DFT results

| crystal | space group | case | method | result | experiment |
|---|---|---|---|---|---|
| cubic NbPtSn | F4̄3m | - | r²SCAN | V/N 20.6 Å^3/atom | - |
| tetragonal W₂Be | I4/mcm | - | r²SCAN | energy relative to the most stable decomposition products 56 meV atom⁻¹; density of states at the Fermi energy 0.31 per eV per atom | - |
| monoclinic CsBa₄CuTa₂Nb₄O₂₀ | Pm | - | r²SCAN | V/N 15.5 Å^3/atom | - |
| LiCaCd(BF4)F4 | I-4m2 | (112) surface | r²SCAN | γ_surf 0.48 J m⁻² | - |
| orthorhombic TiWO₅ | Pnma | - | r²SCAN+U | V/N 16.8 Å^3/atom | - |
| trigonal Sc₅Hf₆N₁₂ (0001) surface | P3̄m1 | - | r²SCAN | adsorption energy of the undissociated H₂O molecule with the r²SCAN meta-GGA -0.37 eV | - |
| CuAl2-type FeGe₂ | - | - | r²SCAN | net magnetic moment μ 0.00 Bohr magnetons per atom | - |
| tetragonal NiPd₃Be₄ | P4/mmm | - | r²SCAN | rigidity modulus 83 GPa; modulus of elasticity in tension 218 GPa | - |
| trigonal YCuSe₂ | P3m1 | - | r²SCAN | heat of formation -1.42 eV per atom | - |
| trigonal Li₂MnTe₂ | P3̄m1 | - | r²SCAN | net magnetic moment μ 0.00 Bohr magnetons per atom | - |
| hexagonal Zr₅AgIn₃ (112̄0) surface | P6₃/mcm | - | r²SCAN | γ_surf 1.64 J m⁻² | - |
| tetragonal SnSi₉ | I4̄ | - | HSE06 | calculated Eg (direct) 1.75 eV; calculated SOC-corrected band gap 1.08 eV | - |
| Hf10Ge7 | P-31m | (10-10) surface | r²SCAN | workfunction 4.45 eV | - |
| spinel ZnCr₂S₄ | - | - | r²SCAN | net magnetic moment μ 0.86 Bohr magnetons per atom | saturation moment per atom 0.8571 μB (single crystal, in a saturating field, 1.5 K, pulsed-field magnetisation) |
| triclinic MnNb₃₅N₁₈ | P1 | - | r²SCAN | heat of formation -1.02 eV per atom | - |
| Ga3AsS3 | Pc | - | r²SCAN+rVV10 | crystal density 4.07 g/cm³; energy relative to the most stable decomposition products 9 meV atom⁻¹; energy of cohesion 3.75 eV per atom | - |